Simulation summary

Crystal	Space group	Case	Theory	Calculated band gap [eV]	experiment
tetragonal Sr2ScTe3F	#107	pressurized to 3 GPa	HSE06	1.47	-
Pb2Sn2TeSSe2	P4/mmm	+1.5% biaxial strain in the (100) plane, other dimensions held	PBEsol	0.00	-
1T-PtSe2	P-3m1	-	rSCAN	0.00	PtSe2 (1T, P-3m1): band gap 0.62 eV (film, bilayer, scanning tunneling spectroscopy)
antifluorite Be2C	-	(110) biaxial strain, ε = +0.8%	HSE06@PBE	1.85	-
rhombohedral AgLiSb2F12	#166	pressurized to 7.5 GPa	HSE06@PBE	3.63	-
C	-	nanosheet, biaxial in-plane strain ε = -1.2%	r2SCAN	0.00	-
Ti2TaNbRu4	P4/mmm	-	rev-vdW-DF2	0.00	-
GeO	-	nanosheet, fixed NiO cell	HSE06	2.65	-
GaAl2P3	P-3m1	-	HSEsol	0.00	-
orthorhombic NaLiFe2F6	#38	-	LDA	0.00	-
2H-WSSe	#186	-	HSE06@PBE	1.23	WSSe (P3m1): optical gap 1.9 eV (film, 1 layer, 0 K, photoluminescence)
monoclinic TiMo	#12	+1.5% strain applied along the [001] axis	BLYP	0.00	-
orthorhombic InGaN2	#33	-	PBE	0.51	In0.5Ga0.5N (alloy, wurtzite, P63mc): band gap 1.75 eV (film, 295 K, optical absorption)
hexagonal Zn2Al2O5	#194	-	HSE06@PBE	4.05	-
cubic TiO2	#225	fixed ZrO2 cell	vdW-DF-C09	0.99	unstrained TiO2 (anatase, I41/amd): band gap 3.14 eV (powder, single-beam photoacoustic spectroscopy)
tetragonal SnO2	#137	-	r2SCAN	1.70	SnO2 (P42/mnm): band gap 3.6 eV (bulk)